Crystal & Symmetry & Case & Theory & Remark & Result & experiment \\
\hline
fct FePt & - & -0.8% biaxial strain in the (001) plane & DFT-PBE & - & atomic volume 13.9 Å³ per atom & unstrained FePt (P4/mmm): volume 13.80 Å³/atom (diffraction) \\
In$_3$Ga$_2$P$_5$ & I$\bar{4}$m2 & -2.4% uniaxial strain along [100] & DFT (LDA) & - & atomic volume 22.7 Å³ per atom & - \\
FeNiB$_2$ & Amm2 & +2% uniaxial strain along [010], other dimensions held & DFT-r2SCAN & - & density of states within about 0.2 eV of the Fermi energy 0.267 states/eV per atom; mean Fermi velocity ⟨v$_F$⟩ 4.514 10⁵ m/s; DOS spin polarization near E$_F$ 15.56 %; max. atomic spin moment m$_s$ 1.526 Bohr magnetons & - \\
W2Nb2Si3Ge & Pmm2 & - & vdW-DF & - & calculated electronic band gap 0.00 eV & - \\
hexagonal TiB$_2$ & - & - & PET-OMat-S (machine-learned potential) & without LO-TO splitting & highest-frequency Γ mode without LO–TO splitting 884 cm-1 & - \\
graphite (C) & P6$_3$/mmc & +1% biaxial strain in the (0001) plane & optB88-vdW & - & minimum optical phonon frequency ω$_{min}$ at the Γ point (imaginary modes negative) 63.12 cm-1 & - \\
SrInCrO$_4$ & Pnma & - & PBE+U & - & net spin moment 0.00 μ_B/atom & - \\
W$_2$HfSnSe$_8$ & C2/m & - & PET-MAD-S 1.6 (machine-learned potential) & - & G$_{VRH}$ 22.36 GPa; Hill-averaged Young's modulus 55.20 GPa & - \\